* monoclinic Sr$_6$RhRu$_2$O$_{12}$ [C2/m, no. 12]: r2SCAN bulk modulus 141 GPa
* rhombohedral Sc$_2$TaCo$_9$ [R-3m, no. 166]: r2SCAN theoretical band gap with spin-orbit coupling 0.00 eV
* hexagonal Nb$_5$Ge$_3$C [P6$_3$/mcm, no. 193]: r2SCAN mean Bader basin volume (Nb) 14.2 Å³, mean Bader basin volume (Ge) 18.8 Å³, mean Bader basin volume (C) 10.8 Å³
* BaNi3Si2 [P63/mmc]: r2SCAN electrons per atom (filled shells, Ba 5p) 6.0, band centre from the Fermi level (filled shells, Ba 5p) -13.72 eV, electrons per atom (filled shells, Ni 3d) 8.9, band centre from the Fermi level (filled shells, Ni 3d) -2.18 eV, electrons per atom (filled shells, Si 3p) 3.3, band centre from the Fermi level (filled shells, Si 3p) -3.51 eV
* monoclinic BiScS$_3$ [P2$_1$/m, no. 11]: HSE06 theoretical least direct gap 2.07 eV, theoretical band gap with spin-orbit coupling 1.40 eV, theoretical least direct gap with spin-orbit coupling 1.72 eV
* tetragonal CaRuGa$_5$ [P4/mmm, no. 123]: r2SCAN width of hyperbolic range 0.00 eV, mean interband ε2 from 800 to 2500 nm 34
* tetragonal Zr$_2$VAg [P4/mmm, no. 123]: r2SCAN quadrupole coupling size (V) 4.29 MHz, highest NQR line (V) 0.919 MHz, field gradient Vzz (Ag) -8.21 ×10²¹ V/m², field gradient's asymmetry (Ag) 0.00
* monoclinic C$_{10}$H$_{11}$F$_4$N$_3$O$_6$ [C2, no. 5]: r2SCAN+rVV10 mean Bader charge (C) 1.00 e, mean Bader charge (H) 0.37 e, mean Bader charge (O) -1.25 e, mean Bader charge (N) -1.30 e, mean Bader charge (F) -0.67 e
* hexagonal La$_2$Ni$_2$SbP [P-6m2, no. 187]: r2SCAN bulk modulus 97 GPa
* monoclinic RbAg$_3$Te$_2$ [C2/m, no. 12]: r2SCAN+rVV10 gap slope with pressure 2.4 meV/GPa, theoretical gap slope with log volume -0.07 eV, theoretical least direct gap slope with log volume -0.63 eV, hydrostatic bulk modulus 30.8 GPa
* orthorhombic RbYHgS$_3$ [Cmcm, no. 63]: r2SCAN+rVV10 distance to the next valence band 0.00 eV
* Pd5Sb2 [C2/m]: r2SCAN theoretical band gap with spin-orbit coupling 0.00 eV
* cubic K2TeBr6 [Fm-3m]: r2SCAN+rVV10 volume 33.3 Å³/atom [experiment: volume = 34.47 Å³/atom (diffraction)]
* tetragonal Fe$_3$Pt$_4$Ag [P4/mmm, no. 123]: r2SCAN states at the Fermi level 0.61 per eV per atom
* trigonal CsSrSmCl$_6$ [P-31c, no. 163]: r2SCAN+rVV10 hole mass (in the ab plane) 16 m_e, hole mass (along c) 6.6 m_e
* tetragonal CoPd$_2$Pt [P4mm, no. 99]: r2SCAN states at the Fermi level 0.87 per eV per atom